{"compound": "In3GaS4", "space_group": "Cm", "system": "biaxial ε∥ = -2%, (100) plane", "method": "HSE06+D3(BJ)", "computed band gap [eV]": 2.17}
{"compound": "Mg3La3Pt2Pd", "space_group": "P-62m", "system": "+1% biaxial strain in the (0001) plane, other dimensions held", "method": "SCAN", "computed band gap [eV]": 0.00}
{"compound": "IrPt4Al5", "space_group": "P4/mmm", "system": "in the IrCo4Al5 lattice", "method": "vdW-DF3-opt1", "computed band gap [eV]": 0.00}
{"compound": "Cr3MnSe8", "space_group": "R-3m", "method": "DFT-HSE06", "computed band gap [eV]": 0.00}
{"compound": "CsInI3", "space_group": "R-3", "system": "biaxially strained by +1.5% in the (0001) plane, cell otherwise fixed", "method": "DFT-PBEsol", "computed band gap [eV]": 0.00}
{"compound": "N", "space_group": "C2/m", "method": "DD-RSH-CAM", "computed band gap [eV]": 15.41, "measured": "N2 (Pa-3): optical gap 8.5 eV (film, 6 K, VUV absorption)"}
{"compound": "PbCd4Se5", "space_group": "Imm2", "method": "DFT-HSE06", "computed band gap [eV]": 1.91}
{"compound": "CrNb3C2N2", "space_group": "P3m1", "method": "HSE12+SOC", "computed band gap [eV]": 0.00}
{"compound": "Pd8TeSe", "space_group": "C2", "system": "biaxially strained by +2% in the (001) plane, cell otherwise fixed", "method": "DFT-HSE06", "computed band gap [eV]": 0.00}
{"compound": "Y3ScO6", "space_group": "R-3", "system": "+0.75% biaxial strain in the (10-10) plane", "method": "DD-r²SCANH", "computed band gap [eV]": 7.10}
{"compound": "CaAg2SnSe4", "space_group": "I-42m", "method": "DFT-r2SCAN", "computed band gap [eV]": 1.00}
{"compound": "Cu6Pd2BiSb", "space_group": "P-6m2", "method": "BLYP", "computed band gap [eV]": 0.00}
{"compound": "SrLa2Cu3Ag3", "space_group": "P-62m", "method": "DFT-HSE06", "computed band gap [eV]": 0.00}
{"compound": "Ti2Fe", "space_group": "Fd-3m", "method": "DFT-r2SCAN", "computed band gap [eV]": 0.00}
{"compound": "C16H6N4O4", "space_group": "P21", "system": "at 6 GPa", "method": "MN15-L", "computed band gap [eV]": 1.24}
{"compound": "Sn2In2Te5", "space_group": "P-3m1", "method": "DFT-HSE06", "computed band gap [eV]": 0.00}
{"compound": "Co2AgCu3Al2", "space_group": "R3m", "method": "PBEsol+DMFT", "computed band gap [eV]": 0.00}
{"compound": "MgPbMn2Te4", "space_group": "R3m", "method": "HSE12s", "remark": "not the ground state", "computed band gap [eV]": 1.45}
{"compound": "AlGeTe3", "space_group": "P-31m", "method": "HSE06+D3(BJ)", "computed band gap [eV]": 1.65}
{"compound": "BaCdSn2O6", "space_group": "R32", "method": "WC", "computed band gap [eV]": 0.85}
{"compound": "In2S2Te", "space_group": "R3m", "method": "HSE06+D3(BJ)", "computed band gap [eV]": 0.00}
{"compound": "BeHg4Se5", "space_group": "I-4", "system": "biaxial ε∥ = +1.6%, (100) plane", "method": "DFT-HSE06", "computed band gap [eV]": 0.48}
{"compound": "Ta2Pd", "space_group": "I4/mcm", "method": "DFT (LDA)", "computed band gap [eV]": 0.00}
{"compound": "Pb4Cd2Te5Se", "space_group": "C2/m", "system": "biaxial ε∥ = -3%, (001) plane", "method": "DFT-HSE06", "computed band gap [eV]": 0.28}
{"compound": "BaAgSi6", "space_group": "P4/mmm", "method": "DFT-r2SCAN", "computed band gap [eV]": 0.00}
{"compound": "LaPtAsO", "space_group": "P4/nmm", "method": "LAK", "computed band gap [eV]": 0.00}
{"compound": "VNbFe4", "space_group": "F-43m", "method": "LDA (VWN)", "remark": "doubtful", "computed band gap [eV]": 0.00}
{"compound": "BaSrAgAs", "space_group": "F-43m", "method": "DFT-r2SCAN", "computed band gap [eV]": 0.36}
{"compound": "ilmenite-type ZnSnO3", "system": "uniaxial strain ∥ [0001]: -3%, transverse dimensions constant", "method": "DFT-HSE06", "computed band gap [eV]": 3.48, "measured": "unstrained ZnSnO3 (R-3): optical gap 3.7 eV (at an unstated temperature, by optical absorption)"}
{"compound": "theta-Al2O3", "method": "M06", "computed band gap [eV]": 7.58, "measured": "band gap 7.4 eV (θ)"}
{"compound": "VMo5Si2", "space_group": "P-4m2", "system": "in the VMo5Ge2 lattice", "method": "DFT-r2SCAN", "computed band gap [eV]": 0.00}
{"compound": "Cd2AlIn3S8", "space_group": "R-3m", "method": "DFT (LDA)", "computed band gap [eV]": 1.13}